Simulation summary

LDA gives NbPtZn (P-6m2) a volume of 15 Å³ per atom.
r2SCAN gives BaSrPtCl (P21/m) a volume of 31 Å³ per atom.
r2SCAN+rVV10 predicts that Zn2NiCo (P4/mmm) has a volume of 12 Å³ per atom.
HSE06 predicts that KAgCl2 (R-3m) has a volume of 39 Å³ per atom.
PET-OMat-S (machine-learned potential) predicts that Zn2Cd3S3Se2 (R3m) has a volume of 25 Å³ per atom.
PBEsol gives LiKTe (Pnma) a volume of 28 Å³ per atom. As measured, LiKTe (P4/nmm) has a volume of 30.12 Å³/atom (diffraction).
PBEsol predicts that SbTe5 (P2/m) has a volume of 31 Å³ per atom.
SOGGA predicts that Zn4HgTe5 (P3m1) has a volume of 29 Å³ per atom.
r2SCAN gives MgSe (P42/mnm) a volume of 27 Å³ per atom.
PBEsol gives Al4RhRu3 (Pmmm) a volume of 13 Å³ per atom.
vdW-DF2 predicts that CdZn2Pt6Rh3 (C2/m) has a volume of 17 Å³ per atom.
Stillinger-Weber (force field) gives Zn5S2SeTe2 (R3m) (under uniaxial strain of +1% in the [1-100] direction) a volume of 24 Å³ per atom.
PBEsol gives GaAlNb2Zr2 (Cmcm) a volume of 19 Å³ per atom.
rVV10 gives SiTe2 (C2/c) (remark: doubtful: it relaxed to a cell whose proportions differ from the given one's by over 8%) a volume of 35 Å³ per atom.
PBEsol predicts that ZrTi3Hf2N6 (P-3m1) has a volume of 10 Å³ per atom.
PBEsol predicts that SrAsH (P21/m) ((010)-plane biaxial strain: +0.8%) has a volume of 22 Å³ per atom.
LDA gives AuKS (Cmcm) a volume of 25 Å³ per atom. When AuKS (Cmcm) is measured, the volume is 26.89 Å³/atom (diffraction).
PET-OMat-S (machine-learned potential) gives HfPSe (Immm) a volume of 19 Å³ per atom.
PBEsol gives Tl2Ba3O6 (I4/mmm) a volume of 18 Å³ per atom.
HSEsol predicts that In4Al2NSb3As2 (Pm) has a volume of 26 Å³ per atom.
vdW-DF3-opt2 predicts that MnP-type WP has a volume of 15 Å³ per atom. When WP (Pnma) is measured, the volume is 14.39 Å³/atom (diffraction).
HSE06 gives Cu3PdN (Pm-3m) a volume of 11 Å³ per atom.
PET-OMat-S (machine-learned potential) gives AuAg3Nb (Cm) a volume of 18 Å³ per atom.
PBEsol gives baddeleyite TiO2 ((001)-plane biaxial strain: +3%) a volume of 10 Å³ per atom. Experimentally, unstrained TiO2 (P21/c) has a volume of 8.68 Å³/atom (diffraction).